{"compound": "Mo5Ir4Ni", "space_group": "P4/mmm", "method": "GGA-PBEsol", "mean atomic volume [A^3/atom]": 14}
{"compound": "C14 NbCr2", "method": "SevenNet-0 (machine-learned potential)", "mean atomic volume [A^3/atom]": 14, "measured": "NbCr2 (Fd-3m): volume = 14.13 Å³/atom (diffraction)"}
{"compound": "tetragonal Hf2 Ti5 Zn10 Zr3", "space_group": "I4mm", "method": "PET-OMat-S (machine-learned potential)", "mean atomic volume [A^3/atom]": 17}
{"compound": "orthorhombic Pb1 Te4 Zn2", "space_group": "Fmm2", "method": "r²SCAN", "mean atomic volume [A^3/atom]": 33}